Crystal & Space group & Case & Theory & Remark & Result & experiment \\
\hline
TiGeSi & Fdd2, orthorhombic & (110) surface plane, t_film = 10.6 Å & r2SCAN meta-GGA & - & density of states within about 0.2 eV of the Fermi level 0.441 states/eV per atom & - \\
In3PAsSb & P3m1 & (11-20) surface, 8.9 Å film & PBE+D3 & - & electron affinity 3.8 eV & - \\
YRu2Si2 & I4/mmm, tetragonal & (100) surface plane, t_film = 6.2 Å & DFT (PBEsol) & doubtful: the average over energy may be far from the value at the Fermi level itself, and can even change the other way & density of states within about 0.2 eV of the Fermi level 0.678 states/eV per atom & - \\
PbBi4Te7 & P-3m1, trigonal & neutral Pb_i, 36-atom supercell & r2SCAN+D3(BJ) & - & largest shift of a host atom 0.512 Å & - \\
zircon (ZrSiO4) & - & (110) surface plane, t_film = 7.0 Å & DFT (PBE) & - & calculated smallest direct gap 4.266 eV & - \\
m-zirconium dioxide & - & (010) surface plane, t_film = 7.9 Å & HSE06@PBE & - & calculated band gap 3.6 eV & bulk ZrO2 (P21/c): band gap 5.5 eV \\
Mg2BrCl3 & - & sheet & WC & doubtful: it includes the strain energy of another functional's geometry & energy of mixing from MgCl2 and MgBr2 as such sheets 9.766 meV/atom & - \\
GeSi5N8 & I-4 & - & HSE06 hybrid DFT & - & calculated widest gap near the Fermi level 5.181 eV; calculated gap between filled and empty levels 5.181 eV & - \\
Li4PH & C2/c & neutral H vacancy, 24-atom cell & DFT (PBEsol) & - & mean outward shift of the defect site's first shell of neighbours 0.075 Å; largest shift of a host atom 0.079 Å & - \\
Sb2Se2Te & R3m, rhombohedral & atomically thin sheet, thickness 1 layer & HSE06@PBE & doubtful & electron affinity 4.5 eV & - \\
Zr2Sn2S7Se & Cm & neutral Se interstitial, 24-atom cell & r2SCAN meta-GGA & - & largest shift of a host atom 1.679 Å & - \\
Cs3Cu2AuZr3N6 & C222, orthorhombic & - & DFT (PBE) & - & volume 21 Å³ per atom & - \\
TiMoN2 & P-6m2 & C substituting for N, under +0.8% of biaxial strain in the (0001) plane, 25% C & DFT (PBE) & - & lattice constant a 2.889 Å; lattice constant c 5.584 Å; mean distance from the doped site to its 6 nearest neighbours 2.170 Å; change in volume per atom 0.305 % & - \\
WO3 & Pm-3m & neutral H interstitial, 32-atom cell & DFT (PBEsol) & doubtful & calculated widest gap near the Fermi level 0.286 eV & undoped WO3 (monoclinic I (γ), P21/c): band gap 2.71 eV (quasi-cubic-like crystals, nearly equal {002}, {200}, {020} facets) \\
D023 hafnium trialuminide & - & Ta_Hf, substituted fraction x = 1/10 & MACE-MPA-0 (machine-learned potential) & - & substitution energy 0.6 eV & - \\
ReAg2Cl6 & R-3, rhombohedral & atomically thin sheet, 2-layer slab & rev-vdW-DF2 & - & mean distance to the nearest neighbour 2.414 Å; height between the outermost atoms 8.362 Å; mean spacing of the layers 5.470 Å & - \\
Zn6SeTe5 & P3m1, trigonal & - & DFT (PBEsol) & - & calculated widest gap near the Fermi level 0.678 eV; calculated gap between filled and empty levels 0.678 eV & - \\
titanium monosilicide & Cmmm, orthorhombic & Sc_Ti, substituted fraction x = 1/16 & revPBE & doubtful: it includes the strain energy of another functional's geometry & substitution energy 0.3 eV & - \\
AlGaN2 & Pmc21 & - & DFT (PBEsol) & - & energy of mixing from GaN and AlN in the P63mc structure 4.076 meV/atom & - \\
hcp Ag & P63/mmc & (0001) surface, 9.6 Å film & EAM (force field) & - & surface energy 0.6 J/m² & Ag (Fm-3m): mean surface energy 1.14 J/m² \\
Sc2AlN3 & I4/mmm, tetragonal & (001) surface plane, t_film = 6.5 Å & DFT-LDA & - & electron affinity 2.8 eV & - \\
Na6S5O & P31m, trigonal & neutral V_Na (11-fold site), pure-element reservoirs, 36-atom supercell & DFT-LDA & doubtful: it includes the strain energy of another functional's geometry & formation energy 2.3 eV & - \\
ZrTa2C3 & P-3m1 & - & r2SCAN+SOC & - & density of states within about 0.4 eV of the Fermi level 0.285 states/eV per atom & - \\
TiNbAlC & P-6m2, hexagonal & - & MACE-MPA-0 (machine-learned potential) & - & elastic constant C44 96.14 GPa; Poisson's ratio (Hill average) 0.247; longitudinal speed of sound in a polycrystal 7.243 km/s; transverse speed of sound in a polycrystal 4.196 km/s; elastic Debye temperature 570.4 K & - \\